Calculated properties

| compound | symmetry | case | method | remark | volume per atom [Å³/atom] | measured |
|---|---|---|---|---|---|---|
| C12H12CrO6 | #146 | at 0.5 GPa | r2SCAN+D3(BJ) | - | 9.3 | C12H12CrO6 (R3) at ambient pressure: volume = 10.30 Å³/atom (293 K, diffraction) |
| TaPt2Se3Te3 | #8 | at 2 GPa | HSE06+D3(BJ) | - | 21.9 | - |
| LaCdIn | P63mc | - | PET-MAD-S 1.6 (machine-learned potential) | - | 27.5 | - |
| Ni2RhAl5 | #44 | - | BEEF-vdW | - | 13.6 | - |
| PdIn | #221 | +3.6% equibiaxial strain in (110) | GAM | - | 19.4 | - |
| UNi2P2 | #129 | - | MACE-MPA-0 (machine-learned potential) | - | 14.3 | - |
| Ge6H12N3OP | #160 | - | HSE06+D3 | - | 14.0 | - |
| diplutonium trioxide | #164 | - | TM | - | 14.3 | volume = 15.21 Å³/atom (diffraction) |
| KNaSrCaCl6 | R3 | - | MACE-MPA-0 (machine-learned potential) | - | 30.9 | - |
| WSeS | C2/m | C2/m order with 55% unlike pairs | GFN1-xTB (tight binding) | doubtful: it relaxed to a cell whose proportions differ from the given one's by over 8% | 17.9 | - |
| ordered NiS0.5Se0.5 | #65 | - | GGA-PBEsol | - | 16.8 | - |
| CdAsP | #5 | - | r2SCANh | - | 23.7 | - |
| Cs3MoO8 | #121 | - | GGA-PBEsol | - | 18.5 | - |
| CsPbI3 | Cmcm | +1.6% biaxial strain in the (001) plane | PET-OMAD-S (machine-learned potential) | - | 45.0 | unstrained CsPbI3 (Pnma): volume = 47.46 Å³/atom (295 K, diffraction) |
| Sc2Sb2Se3Te3 | #6 | at 4 GPa | rev-vdW-DF2 | - | 25.6 | - |
| NbMnPd6 | #123 | - | OFR2 | - | 14.8 | - |